Calculated properties

- Ge2O3 in R-3: hybrid DFT (HSE06) calculated minimum direct band gap 4.586 eV, hole effective mass (harmonic mean over directions) 0.640 mₑ
- orthorhombic Cu2CdGeSe4 (110) surface, 10.4 Å film: DFT (r2SCAN) calculated minimum direct band gap 0.993 eV [measured: bulk Cu2CdGeSe4 (wurtz-stannite, Pmn21): band gap 1.2 eV (300 K, direct)]
- Cd5S3SeTe in Imm2, (100) surface, 4.3 Å film: hybrid DFT (HSE06) calculated minimum direct band gap 2.337 eV
- In2Se (100) surface in C2/m, 9.1 Å film: hybrid DFT (HSE06) (remark: doubtful) calculated minimum direct band gap 0.297 eV
- Ba3ZnN2O (110) surface in P4/mmm, 14.4 Å film: HISS calculated minimum direct band gap 1.567 eV
- InAlN2 (100) surface in Pna21, 8.6 Å film: hybrid DFT (HSE06) calculated minimum direct band gap 2.278 eV [measured: Al0.5In0.5N (alloy, wurtzite, P63mc): optical gap 2.56 eV (film, sputtered on sapphire, degenerate n-type 10^20-10^21 cm-3, Burstein-Moss shifted)]
- Sb2Te3 in P-3m1, sheet, 1 layer: HSE06+D3 calculated minimum direct band gap 1.159 eV
- GeSi2 (001) surface in Pmna, 5.5 Å film, hydrogen-capped: sX-LDA calculated minimum direct band gap 2.191 eV
- SnS in P212121: HISS calculated minimum direct band gap 1.970 eV [measured: SnS (alpha-SnS, orthorhombic Pnma): smallest direct gap 1.39 eV (single crystal, 27 K, spectroscopic ellipsometry)]
- BaMgAsF, (100) film, about 11 Å thick (on the ordered crystal's own axes), with Bi for the outermost As: HISS calculated minimum direct band gap 0.973 eV
- MgZn2N2 (11-20) surface in P-3m1, 5.0 Å film: HISS calculated minimum direct band gap 1.322 eV
- Cu2GeS3 (100) surface in Imm2, 5.6 Å film: N12 (remark: doubtful: the gap is so narrow that the bands may be crossed or inverted) calculated minimum direct band gap 0.170 eV [measured: bulk Cu2GeS3 (Cc): band gap 1.65 eV (powder, 295 K, quantum-efficiency edge)]